Calculated properties

HISS+SOC predicts that Se substituting for Te (site 2 of 4) in CdHg2Te3 (Pmm2) (1 in 12) has a theoretical widest gap near the Fermi level of 0.412 eV and a theoretical gap between filled and empty levels of 0.412 eV.
HISS gives a Zn$_{Ge}$ center in orthorhombic copper germanate (site fraction 1/8) (remark: not the ground state) a theoretical widest gap near the Fermi level of 2.100 eV, a theoretical gap between filled and empty levels of 1.475 eV, a net spin moment of the cell of 6 μB and a largest spin moment on one atom of 0.803 μB. Measurements on undoped CuGeO3 (orthorhombic chain germanate, Pmma) find a band gap of 3.5 eV (optical absorption).
SOGGA11-X gives tetragonal CaF$_8$LiU (No. 82) (remark: doubtful) a theoretical widest gap near the Fermi level of 6.702 eV.
sX-LDA predicts that a V$_{Cl}^{0}$ center (site 2 of 2) in monoclinic BrCl$_2$Cs$_4$H (No. 10) (32-atom supercell) has a theoretical widest gap near the Fermi level of 2.503 eV, a theoretical gap between filled and empty levels of 0.587 eV, a net spin moment of the cell of 1 μB and a largest spin moment on one atom of 0.008 μB.
DFT (r2SCAN) predicts that quadruple perovskite Al$_4$Mn$_3$O$_{12}$Y (remark: not the ground state) has a theoretical widest gap near the Fermi level of 2.583 eV and a theoretical gap between filled and empty levels of 2.583 eV.
hybrid DFT (HSE06) predicts that W-site vanadium (next to 5 S and 1 Te) in a sheet of ordered WS$_{1.5}$Te$_{0.5}$ (site fraction 1/12) has a theoretical widest gap near the Fermi level of 0.895 eV, a theoretical gap between filled and empty levels of 0.389 eV, a net spin moment of the cell of 1 μB and a largest spin moment on one atom of 0.884 μB.
r2SCAN+SOC predicts that Pb substituting for In in YSc3In2N6 (P-3m1) (1 in 8) has a theoretical widest gap near the Fermi level of 1.170 eV and a theoretical gap between filled and empty levels of 0.000 eV.
DD-RSH-CAM predicts that MgTl2MnF6 (Fm-3m) has a theoretical widest gap near the Fermi level of 6.560 eV, a theoretical gap between filled and empty levels of 6.560 eV and a largest spin moment on one atom of 4.569 μB.
DFT-PBEsol gives a Ti$_{Lu}$ center in monoclinic La$_2$LuO$_6$Y (No. 14) (site fraction 1/4) a theoretical widest gap near the Fermi level of 3.159 eV and a theoretical gap between filled and empty levels of 0.201 eV.
hybrid DFT (HSE06) predicts that a Bi$_{Ge}$ center in rhombohedral GeLa$_2$MgO$_6$ (No. 148) (site fraction 1/7) has a theoretical widest gap near the Fermi level of 2.616 eV, a theoretical gap between filled and empty levels of 1.362 eV, a net spin moment of the cell of 1 μB and a largest spin moment on one atom of 0.196 μB.
RS-DDH gives orthorhombic ordered YSc$_{0.5}$In$_{0.5}$N$_2$ (No. 65) a theoretical widest gap near the Fermi level of 1.616 eV and a theoretical gap between filled and empty levels of 1.616 eV.
ωB97X predicts that TiSi2C3 (P3m1) has a theoretical widest gap near the Fermi level of 6.230 eV and a theoretical gap between filled and empty levels of 6.230 eV.